crystal & symmetry & case & theory & remark & result & experiment \\
\hline
HfPtCuIn & No. 216 & neutral B interstitial defect, 32-atom simulation cell, with respect to the elemental phases & PBEsol & - & defect formation energy 2.01 eV & - \\
(001) Ir$_8$Pd surface & No. 139 & 7.7 Å thick film & PBEsol & - & surface formation energy 3.15 J/m2 & - \\
Mg$_7$Sc & No. 225 & neutral Mg self-interstitial, supercell size: 64 atoms & LDA & - & electronic density of states near the Fermi level (within about 0.4 eV) 0.721 states/eV per atom & - \\
Ba$_3$Fe$_2$O$_5$Te & No. 123 & substitutional N on the O site (site 2 of 2), 1 in every 15 substituted & r2SCAN+rVV10 & not the ground state; doubtful: the cells may differ in a second way, such as a distortion that only some of them made, so their differences needn't come from the stated change & electronic density of states near the Fermi level (within about 0.4 eV) 0.268 states/eV per atom; degree of spin polarisation around E$_F$ -40.26 % & - \\
TaVO$_5$ & No. 62 & substitutional C on the O site (site 3 of 4), 1 in every 20 substituted & r²SCAN & - & total spin moment per cell 2 μB & - \\
(010) In$_2$TeMoO$_8$ surface & No. 65 & 3.5 Å thick film & r2SCAN+D3(BJ)-ATM & - & surface formation energy 0.93 J/m2 & - \\
Cs$_2$GeBr$_3$Cl$_2$I & No. 8 & - & HSE06 & - & calculated E$_{gap}$ 1.89 eV & - \\
Al$_8$P$_5$BiAs$_2$ & No. 6 & - & PBEsol & - & transverse acoustic velocity v$_T$ in polycrystalline form 3.429 km s⁻¹; Θ$_D$ (elastic) 404.5 K & - \\
TaNb$_7$P$_8$ & No. 35 & neutral Ta-on-Nb antisite defect (site 3 of 4), supercell size: 32 atoms & HSE06 & - & electronic density of states near the Fermi level (within about 0.4 eV) 0.143 states/eV per atom & - \\
Sn$_3$O$_4$ & No. 14 & substitutional Br on the O site (site 1 of 2), 1 in every 16 substituted & r2SCAN+D3(BJ) & - & calculated largest energy gap near the Fermi level 1.422 eV; calculated HOMO-LUMO gap 0.000 eV & Sn3O4 (P21/c): band gap = 2.46 eV (powder, nanostructure, UV-vis diffuse reflectance) \\
Ge3Si3N8 & P3 & Al substituting for Ge (site 1 of 2), 1 in 6 & r²SCAN & - & ΔE$_{sub}$ -1.05 eV & - \\
V$_5$Cr & No. 65 & - & PBEsol & - & electronic density of states near the Fermi level (within about 0.2 eV) 1.488 states/eV per atom; G$_H$ 35.48 GPa; aggregate Young's modulus Y (VRH) 100.7 GPa; Poisson's ratio ν$_H$ in the Hill approximation 0.420; speed of sound (longitudinal, polycrystalline) 6.168 km s⁻¹; transverse acoustic velocity v$_T$ in polycrystalline form 2.295 km s⁻¹ & - \\
Zr3SnTe8 & P63mc & neutral Te vacancy (site 4 of 4), 24-atom cell & MS-B86bl & - & electronic density of states near the Fermi level (within about 0.4 eV) 0.364 states/eV per atom & - \\
Zr$_2$GaSb$_3$ & No. 115 & neutral Ga-on-Zr antisite defect, supercell size: 24 atoms & r2SCAN+rVV10 & - & electronic density of states near the Fermi level (within about 0.4 eV) 0.462 states/eV per atom & - \\
MnCoGa & No. 107 & - & PBEsol & - & magnetic moment per atom 1.40 μ_B/atom & - \\
Pt$_2$Pd$_7$ & No. 162 & - & HISS & - & electronic density of states near the Fermi level (within about 0.2 eV) 1.211 states/eV per atom & - \\